Calculated properties

As measured, GaSe (P63mc) has a volume of 24.41 Å³/atom (diffraction). When 4H-gallium selenide is calculated with r²SCAN+D3(BJ), the atomic volume is 24.5 Å^3/atom.
When Ga-site Fe (Fe_Ga) (site 7 of 8) in ordered GaSe0.625S0.375 (P3m1, trigonal) (1 of 24 replaced) is calculated with PET-OMat-S+D3(BJ) (machine-learned potential), the substitution energy E_sub is 1.82 eV.
When Nb-site Mn (Mn_Nb) in Heusler NbNi2Al (1 of 8 replaced) is calculated with WC, the mean density of states in a window of roughly ±0.4 eV centred on EF is 0.721 states/eV per atom, the spin polarisation in the vicinity of the Fermi level is 0.63 %, the total spin moment per cell is 3.032 Bohr magnetons and the largest local magnetic moment (spin contribution) is 3.358 Bohr magnetons.
We ran SevenNet-0 (machine-learned potential) on neutral C on the N site (C_N) (site 2 of 2) in Ti4CN3 (R-3m, rhombohedral) (vs. pure elements, 32 atoms/cell) and found that its E_form is 1.39 eV.
We ran PBEsol on zinc-blende titanium carbide(110) surface (film thickness 6.7 Å) and found that its E_vac − E_VBM is 3.81 eV.
We ran r2SCAN on rock-salt tin selenide(001) surface (Fm-3m, cubic) (film thickness 15.0 Å) and found that its average distance from each atom to its closest neighbor is 2.845 Å, its distance between the top and bottom atomic planes of the slab is 11.84 Å and its shortest nearest-neighbor distance is 2.804 Å.
When a neutral Si vacancy (V_Si) in ordered Ge0.875Si0.125 (P3m1, trigonal) (32-atom cell, Ge-rich growth conditions) is calculated with PBEsol, the E_form is 2.29 eV.
We ran PBE on the (100) surface of MoAs2 (C2/m) (11.9 Å film) and found that its mean density of states in a window of roughly ±0.2 eV centred on EF is 0.578 states/eV per atom.
When ordered Cd0.5Hg0.5S0.5Se0.5(11-20) surface (R3m, rhombohedral) (film thickness 8.4 Å) is calculated with HSEsol, the computed minimum direct energy gap is 1.892 eV.
When W (Pm-3n) is calculated with PBE+rVV10L, the mean density of states in a window of roughly ±0.4 eV centred on EF is 0.436 states/eV per atom.
We ran LDA on the (11-20) surface of MgGeN2 (P3m1) (9.6 Å film) and found that its electron affinity (EA) is 4.28 eV.
When Mo-site Bi (Bi_Mo) (next to 6 Se) in ordered MoSe1.5Te0.5 (P3m1, trigonal) (1 of 8 replaced) is calculated with LDA (remark: doubtful), the total spin moment per cell is 0.000 Bohr magnetons and the largest local magnetic moment (spin contribution) is 0.000 Bohr magnetons.
We ran MACE-MPA-0 (machine-learned potential) on GaScO3 (R32, rhombohedral) and found that its atomic volume is 11.0 Å^3/atom.
We ran PBE on the (110) surface of Ti2Nb5 (C2/m) (4.5 Å film) and found that its computed electronic band gap is 0.00 eV.
We ran PBEsol on the (110) surface of CaV2O6 (C2/m) (13.7 Å film) and found that its E_vac − E_VBM is 7.36 eV.
We ran LDA on Cs2PtCl3F3 (Fmm2, orthorhombic) (remark: doubtful: the cell and its end members may not have kept one structure) and found that its Cs2PtF6–Cs2PtCl6 mixing energy (Fm-3m endmembers as reference) is 38.07 meV per atom.
We ran PBE+D3 on Ge3Si2C(100) surface (Imm2, orthorhombic) (film thickness 5.4 Å) and found that its surface energy per unit area is 0.98 J/m².
We ran PBE on S-site P (P_S) (site 1 of 5) in Zn6S5Se (Cm, monoclinic) (1 of 10 replaced) and found that its substitution energy E_sub is 2.21 eV.
We ran vdW-DF-cx on a neutral O interstitial in TiSi3O8 (P2/m) (48-atom cell, from the pure elements) (remark: doubtful: it includes the strain energy of another functional's geometry) and found that its E_form is 2.64 eV.
When GaAl2AsSb2 (P3m1, trigonal) is calculated with PBE, the unit-cell parameter a is 4.288 Å, the c is 10.49 Å, the calculated density is 4.393 g cm⁻³, the average distance from each atom to its closest neighbor is 2.587 Å and the shortest nearest-neighbor distance is 2.494 Å.
We ran PBE0@PBE on HfMoO5(100) surface (Pmn21, orthorhombic) (film thickness 9.6 Å) and found that its E_vac − E_VBM is 8.56 eV.
When SiGe3 (P-4m2) is calculated with GFN1-xTB (tight binding), the elastic-constant Debye temperature TD is 337.8 K.
We ran HSE06@PBE on the (100) surface of Ga2S2Se (Imm2) (5.6 Å film) and found that its E_vac − E_VBM is 6.65 eV.
When O-site N (N_O) (site 3 of 3) in ordered Ge0.75Si0.25O2 (Cmmm, orthorhombic) (1 of 16 replaced) is calculated with vdW-DF-cx, the computed highest occupied to lowest unoccupied eigenvalue gap is 0.719 eV.
When HfSnGe2Si2N8 (Pm) is calculated with PET-MAD-S 1.6 (machine-learned potential), the incompressibility is 178 GPa.
When TaMoC2 (P-6m2, hexagonal) is calculated with r2SCAN, the formation enthalpy is -0.25 eV per atom.
We ran PBEsol on Cs3Sr2PbCl9 (P-3m1, trigonal) and found that its formation enthalpy is -2.08 eV per atom.
When Pb3SnSeTe3 (P4/mmm, tetragonal) is calculated with PBE (remark: without LO-TO splitting), the highest Γ-point phonon frequency is 112 cm⁻¹.
We ran LDA on WSSe (P-3m1, trigonal) (remark: doubtful: it includes the strain energy of another functional's geometry) and found that its formation enthalpy is -0.81 eV per atom.
When Rh-site Au (Au_Rh) in Ru5Rh2 (C2/m, monoclinic) (1 of 10 replaced) is calculated with PBEsol, the mean density of states in a window of roughly ±0.4 eV centred on EF is 1.041 states/eV per atom.
We ran PET-OMat-S (machine-learned potential) on a neutral Mo vacancy in WMoN2 (P63/mmc) (32-atom cell, from the pure elements) and found that its E_form is -0.34 eV.
We ran PBEsol on ordered In0.5GaAl0.5Se3 (R3, rhombohedral) (remark: doubtful) and found that its mean density of states in a window of roughly ±0.4 eV centred on EF is 0.024 states/eV per atom.